Computed values

Li$_{2}$NaAuO (#123) was studied in SCAN0, where its calculated lowest direct bandgap equals 2.936 eV.
Measurements on MgZnO2 (alloy, P63mc) find a band gap of 4.5 eV (film). MgZnO2 (P-6m2) (+3% biaxial strain in the (10-10) plane) was studied in LMBJ, where its calculated lowest direct bandgap equals 3.808 eV.
GaAl$_{2}$Sb$_{3}$ (#119) (at 1 GPa) was studied in HSE06, where its calculated lowest direct bandgap equals 1.443 eV.
Within DD-r2SCANH, CdHgZn$_{2}$Se$_{4}$ (#156) (at 4 GPa) is found to have a calculated lowest direct bandgap of 1.480 eV.
BaBi2O4 (C2/m) (-1.2% biaxial strain in the (100) plane) was studied in HSE06+D3(BJ), where its calculated lowest direct bandgap equals 3.744 eV, its E$_{strain}$ equals 1.483 meV atom⁻¹ and its average in-plane stress (σ$_{xx}$ + σ$_{yy}$)/2 (tensile > 0) equals -1.117 GPa.
Within HSE06, M-fergusonite lutetium niobate (uniaxial strain ∥ [100]: +2.4%, transverse dimensions constant) is found to have a calculated lowest direct bandgap of 5.314 eV.
In$_{3}$GaP$_{3}$As (#8) (ε$_{biax}$ = +1.2% in the (001) plane) was studied in HSE06, where its calculated lowest direct bandgap equals 1.022 eV, its E$_{strain}$ equals 2.682 meV atom⁻¹ and its average in-plane stress (σ$_{xx}$ + σ$_{yy}$)/2 (tensile > 0) equals 1.421 GPa.
Within revTPSS, TiSi2-type RuAl$_{2}$ (at 4 GPa) (remark: doubtful: the gap is so narrow that the bands may be crossed or inverted) is found to have a calculated lowest direct bandgap of 1.264 eV.